First-principles data

Pt₂S₂SeSnTe₃, isolated sheet, uniaxial Δa/a0 = -1.2%, with a the shortest lattice vector by DFT-r2SCAN (remark: doubtful) → electron affinity 4.20 eV
Pd2GeSi [P21/m] by DFT-PBE → density of states within about 0.2 eV of the Fermi level 0.281 states/eV per atom
yavapaiite-type BaMoO₈P₂ by DFT-PBEsol → shortest distance from P to its first shell of neighbours 1.520 Å, longest distance from P to its first shell of neighbours 1.562 Å
RbAgCuBr4 [P42/mmc], +1% biaxial strain in the (100) plane by DFT-PBEsol → lattice constant c 9.543 Å, density 3.939 g/cm³, mean distance to the nearest neighbour 2.602 Å, shortest distance from Br to its first shell of neighbours 2.422 Å, longest distance from Br to its first shell of neighbours 2.625 Å, strain normal to the (100) plane -0.701 %
CGeSeZn [I2₁2₁2₁] by DFT-PBEsol (remark: doubtful: the gap is so narrow that the bands may be crossed or inverted) → computed smallest direct gap 0.814 eV
cadmium(II) telluride by DFT-r2SCAN (remark: without LO-TO splitting) → highest zone-center phonon frequency 137 cm-1; vs experimental value: highest zone-centre phonon = 141 cm⁻¹ (Raman scattering)
Al₂NP [P3m1] by DFT-HSE06 → computed smallest direct gap 0.529 eV
WC-type niobium(III) nitride, -0.5% axial strain in the [0001] direction by MACE-MPA-0 (machine-learned potential) → energy relative to the unstrained cell 0.567 meV/atom, uniaxial stress, positive in tension -3.338 GPa